First-principles data

## wurtzite aluminum antimonide [P63mc, hexagonal]
GGA-PBEsol results
volume: 29.1 Å³/atom
experiment: AlSb (F-43m): volume = 28.86 Å³/atom (diffraction)

## Pd2Se3Te [P21, monoclinic], biaxially strained by +0.8% in the (010) plane
GGA-PBEsol results
volume: 20.6 Å³/atom

## Br3Cl3Cs2Ti [R3m, rhombohedral], pressure: 3 GPa
GGA-PBEsol results
volume: 27.0 Å³/atom

## HfNZr [Cmmm, orthorhombic]
r²SCAN results
volume: 15.8 Å³/atom

## Gd2OsSi3 [P63/mmc]
PBE+U results
volume: 19.7 Å³/atom

## AgCuO6Ta2 [R32, rhombohedral]
GGA-PBE results
volume: 11.9 Å³/atom

## Al2AsP [R3m, rhombohedral]
MACE-MPA-0 (machine-learned potential) results
volume: 21.9 Å³/atom

## TiCrN2 [P4/mmm], -1.2% biaxial strain in the (110) plane
GGA-PBEsol results
volume: 8.8 Å³/atom